Calculated properties

formula	space group	system	theory	remark	highest Γ-point phonon frequency [cm^-1]	experimental value
Sc2AlN3	P-3m1	-	LDA	without LO-TO splitting	716	-
NbAs	I41md	+2.4% (001) biaxial strain	CHGNet 0.3.0 (machine-learned potential)	without LO-TO splitting	171	unstrained NbAs (non-centrosymmetric body-centred tetragonal (NbAs type), I41md): highest zone-centre phonon = 268.2 cm⁻¹ (single crystal, 300 K, polarized micro-Raman)
RhPtAl2	P4/mmm	-	r²SCAN	without LO-TO splitting	392	-
matlockite-type SrFCl	P4/nmm	-	PBE	without LO-TO splitting	295	-
SnGeSi14	P-42m	-	GFN1-xTB (tight binding)	without LO-TO splitting	462	-
AgBiO2	P4mm	using the AuBiO2 cell parameters	PBE	without LO-TO splitting	362	-
C	-	sheet, +2% uniaxial strain in its plane, at right angles to a shortest lattice vector	LCBOP (force field)	without LO-TO splitting	1491	-
MgCdSn2O6	R3	-	MACE-MPA-0 (machine-learned potential)	without LO-TO splitting	601	-
Al2NP	P-4m2	using the Ga2NP cell parameters	MACE-MPA-0 (machine-learned potential)	without LO-TO splitting	454	-
SnGe	F-43m	3 GPa	GFN1-xTB (tight binding)	without LO-TO splitting	245	-
cubic Laves phase ScAl2	-	-	r²SCAN	without LO-TO splitting	474	-
6H-ZnS	P63mc	-	PBE	without LO-TO splitting	326	ZnS (F-43m): highest zone-centre phonon = 277 cm⁻¹ (Raman scattering at room temperature)
SnHfS4	P-3m1	-	r2SCAN+rVV10	without LO-TO splitting	361	-
LaLuO3	P3m1	+1.2% (0001) biaxial strain	MACE-MPA-0 (machine-learned potential)	without LO-TO splitting	503	-
WMoO4	Cm	at 4.5 GPa	PBE+D3(BJ)	without LO-TO splitting	727	-
SiGe7	P-43m	+0.8% (111) biaxial strain	PET-OMAD-S (machine-learned potential)	without LO-TO splitting	368	-
LaYO3	P3m1	-1.5% (10-10) biaxial strain	r²SCAN	without LO-TO splitting	500	-
NbMo2	I4/mmm	-	revTPSS	without LO-TO splitting	269	-
ZrHfN2	P4/mmm	-	PBE	without LO-TO splitting	502	-
ZrCrN2	R-3m	-	MACE-MPA-0 (machine-learned potential)	without LO-TO splitting	461	-
Al4P2AsSb	P-42m	-3.6% uniaxial strain along [110]	MACE-MPA-0 (machine-learned potential)	without LO-TO splitting	389	-
Sn2STe	P4/mmm	0.5 GPa	RPBE	without LO-TO splitting	95	-
L12 ScPt3	-	-	PBE	without LO-TO splitting	219	-
K2TaNbO6	P4/mmm	-	SevenNet-0 (machine-learned potential)	without LO-TO splitting	829	-